Computed values

At the PBE level, the IrPd2NiGe2(001) surface (P-4m2) (film 19.3 angstroms in thickness) shows a work function Φ of 4.67 eV. According to PBE+rVV10L, the ordered WGe0.5Si1.5(010) surface (Amm2) (film 9.2 angstroms in thickness) has a work function Φ of 4.48 eV. According to LDA, the Si2CGe(11-20) surface (R3m) (film 6.6 angstroms in thickness) has a work function Φ of 4.72 eV. At the vdW-DF level, the (110) surface of MnCo3 (Pmmm) (4.0 Å film) (remark: doubtful: the cells may differ in a second way, such as a distortion that only some of them made, so their differences needn't come from the stated change) shows a work function Φ of 4.17 eV. At the LDA level, the TiNbRu2(110) surface (P4/mmm) (film 6.6 angstroms in thickness) shows a work function Φ of 4.43 eV. According to PBE, the ordered W0.5Mo0.5(001) surface (P21/m) (film 5.2 angstroms in thickness) has a work function Φ of 4.12 eV. According to PBEsol, the hexagonal Laves phase CaMg2(10-10) surface (film 5.4 angstroms in thickness) has a work function Φ of 3.04 eV. As measured, TiSi2 (Fddd) has a work function of 4 eV (approximate mid-value of reported values). At the r2SCAN level, the C49 titanium disilicide(001) surface (Cmcm) (film 7.1 angstroms in thickness) shows a work function Φ of 4.50 eV. According to PBE, the (010) surface of MoP2 (Cmc21) (16.8 Å film) has a work function Φ of 4.80 eV. At the AM05 level, the Nb4CoSi(101) surface (P4/mcc) (film 7.7 angstroms in thickness) shows a work function Φ of 3.74 eV. According to PBE, the (100) surface of Pt2GeSi (Pmn21) (5.5 Å film) has a work function Φ of 4.74 eV. Experiment gives C (graphene, P63/mmc) a work function of 4.46 eV (monolayer, threshold X-PEEM). According to r2SCAN, a 2D form of carbon (R-3m) (thickness of 4 layers) (remark: doubtful) has a work function Φ of 4.34 eV. At the PBEsol level, the AuCu3-type lanthanum tristannide(111) surface (film 5.5 angstroms in thickness) shows a work function Φ of 3.64 eV. According to PBEsol, the VMnSi4(100) surface (C2/m) (film 3.8 angstroms in thickness) has a work function Φ of 4.46 eV. At the PBEsol level, the TaW(100) surface (Cmmm) (film 8.0 angstroms in thickness) shows a work function Φ of 4.09 eV. Experiment gives Te (P3121) a work function of 4.73 eV (approximate, photoelectric threshold). According to HSE06+D3(BJ), the tellurium-I(0001) surface (film 8.0 angstroms in thickness) has a work function Φ of 4.82 eV.